Simulation summary

When Te (P3121) is measured, the volume is 34.00 Å³/atom (diffraction). When Te-I is calculated with DFT (r2SCAN), the atomic volume is 36.2 Å^3/atom. We ran GFN1-xTB (tight binding) on SiGe (Pmma) ((001) in-plane biaxial strain of -0.5%) and found that its atomic volume is 23.0 Å^3/atom. When Cu2HfSc (P4/mmm) (uniaxial [100] strain of +1%) is calculated with DFT (r2SCAN), the atomic volume is 17.0 Å^3/atom. When Ga5In2As7 (R3m) ((0001) in-plane biaxial strain of +2%) is calculated with PET-OMAD-S (machine-learned potential), the atomic volume is 25.0 Å^3/atom. We ran PET-OMat-S (machine-learned potential) on Ga2ZnS4 (Cccm) and found that its atomic volume is 20.4 Å^3/atom. When CoH (Fm-3m) is calculated with DFT (PBE), the atomic volume is 6.3 Å^3/atom. We ran DFT (LDA) on Nb2S3Te (Imm2) and found that its atomic volume is 20.6 Å^3/atom. When CuAgNb2 (P4mm) is calculated with DFT (PBEsol), the atomic volume is 16.1 Å^3/atom. We ran DFT (PBEsol) on Mn2OSe (P-4m2) ((001) in-plane biaxial strain of +1%) and found that its atomic volume is 15.8 Å^3/atom. When HfTiSbP (P-6m2) (P3m1 order with 5% unlike pairs) is calculated with DFT (PBE), the atomic volume is 19.4 Å^3/atom. We ran MACE-MPA-0 (machine-learned potential) on Sn2CuAg (P3m1) and found that its atomic volume is 21.7 Å^3/atom. In experiments on unstrained BeO (P63mc), the volume is 6.90 Å³/atom (diffraction). We ran DFT (PBEsol) on wurtzite BeO (P63mc) (+1.5% uniaxial strain along [0001]) and found that its atomic volume is 7.0 Å^3/atom.